compound; space group; system; method; remark; result; measured
NaCaMnV2(PO4)3; No. 15; -; r2SCAN+U; -; enthalpy of formation -2.63 eV atom⁻¹; -
Fe9Si12B3O40NH8; No. 1; -; harmonic phonons (r2SCAN+U+rVV10, with PBEsol+U's Born charges); -; "lowest optical phonon frequency at Γ from r2SCAN+U (negative if imaginary) 37 cm-1; max. phonon frequency at q = 0 (r2SCAN+U, without NAC) 3831 cm-1; lowest phonon frequency at cell-doubling wave vectors (r2SCAN+U, negative if imaginary) 6 cm-1; largest imaginary phonon frequency (r2SCAN+U, reported as negative, 0 if none) 0 cm-1; phonon ω_max (r2SCAN+U) 3831 cm-1; r²SCAN+U mean phonon frequency ⟨ω⟩ 628 cm-1"; -
KLiAgSbSe2S2; C2; (110) surface; r2SCAN+rVV10; -; specific surface energy 0.35 J/m2; -
Fe2SiN3; No. 36; -; r2SCAN; -; enthalpy of formation -0.52 eV atom⁻¹; -
BaPbSnTeSe2; No. 156; -; r2SCAN+rVV10; -; "ρ 6.40 g cm⁻³; formation energy ΔE_cp relative to the most competing phases 64 meV atom⁻¹; cohesive energy 3.86 eV atom⁻¹"; -
rock-salt manganous oxide; -; -; r2SCAN; -; average volume per atom 10.8 A^3/atom; volume = 10.99 Å³/atom (diffraction)
K4IrGaSn9; No. 107; -; r2SCAN+rVV10; -; average volume per atom 35.4 A^3/atom; -
(CO2)5(BCl3); No. 1; -; HSE06; -; calculated minimum vertical gap between the valence and conduction bands 6.62 eV; -
iron trialuminide (FeAl3); No. 136; (111)-oriented surface, without spin polarization; r2SCAN; may be polar; specific surface energy 1.85 J/m2; -
SrCaLa2Sb2Te2; No. 139; face: (0 0 1); r2SCAN; -; area fraction of {001} facets in the Wulff shape 34 %; -
Ca2Zr3Ge4; No. 62; -; r2SCAN; -; enthalpy of formation -0.78 eV atom⁻¹; -
LuSc(BO3)2; No. 148; -; r2SCAN; -; enthalpy of formation -3.30 eV atom⁻¹; -
NaSr2YRu4Si4; No. 123; -; r2SCAN; -; net magnetic moment μ 0.00 μ_B/atom; -
HfTi2Au6; No. 71; -; r2SCAN; -; enthalpy of formation -0.53 eV atom⁻¹; -
Mg3Ta4O12F2; No. 143; -; HSE06; -; "calculated minimum vertical gap between the valence and conduction bands 5.25 eV; calculated band gap with SOC 5.06 eV"; -
NbIrSn; No. 216; -; HSE06; -; calculated minimum vertical gap between the valence and conduction bands 1.80 eV; -
Pb2TiGeO6; No. 225; -; r2SCAN; -; enthalpy of formation -2.02 eV atom⁻¹; -
Pb2Ac2O7; No. 4; -; r2SCAN+rVV10; -; enthalpy of formation -2.31 eV atom⁻¹; -
B2 ScIr; Pm-3m; -; r2SCAN; -; net magnetic moment μ 0.00 μ_B/atom; -
Sc8Zr4Co2RuSnSi2; Immm; -; r2SCAN; -; average volume per atom 20.2 A^3/atom; -
Sn8Ge23TcTe32; No. 8; -; r2SCAN+rVV10; -; "ρ 6.17 g cm⁻³; formation energy ΔE_cp relative to the most competing phases 75 meV atom⁻¹; cohesive energy 3.31 eV atom⁻¹; N(E_F) 0.00 per eV per atom"; -
NaSr2Y2Os6Si6; No. 139; -; r2SCAN; -; enthalpy of formation -0.55 eV atom⁻¹; -
rock-salt LaO; Fm-3m; -; r2SCAN; -; "elongation of the crystal's equilibrium form 1; Wulff shape flatness 1; fraction of the Wulff shape covered by the predominant {hkl} family 63 %; ⟨γ⟩_Wulff 0.92 J/m2; ΔE_f (5 nm particle) -2.926 eV atom⁻¹; Wadell sphericity of the Wulff polyhedron 0.90"; -
TaW2Pt2(112) surface; No. 123; -; r2SCAN; -; work function φ 4.62 eV; -
magnesium bismuthate (Bi2MgO6); No. 136; (110)-oriented surface, on: anion; r2SCAN; -; energy of adsorption E_ad of H bound to an anion -2.75 eV; -
Ca3Al2P4; No. 15; -; r2SCAN; -; average volume per atom 22.2 A^3/atom; -
LaSc3HfGeN3; Cmcm; -; r2SCAN; -; calculated E_g 0.00 eV; -
CsPt5SnTe2; No. 63; -; r2SCAN; -; "ρ 11.84 g cm⁻³; formation energy ΔE_cp relative to the most competing phases 272 meV atom⁻¹; cohesive energy 4.38 eV atom⁻¹; N(E_F) 0.37 per eV per atom"; -
Ca6SnO8; P63/mmc; -; HSE06; -; average volume per atom 14.4 A^3/atom; -
Ta3NbGa2C; No. 227; -; r2SCAN; -; average volume per atom 15.0 A^3/atom; -
SrPt2O5; No. 136; -; HSE06; -; calculated minimum vertical gap between the valence and conduction bands 2.19 eV; -
Cs2CuAlCl5F; No. 2; -; r2SCAN; -; enthalpy of formation -2.04 eV atom⁻¹; -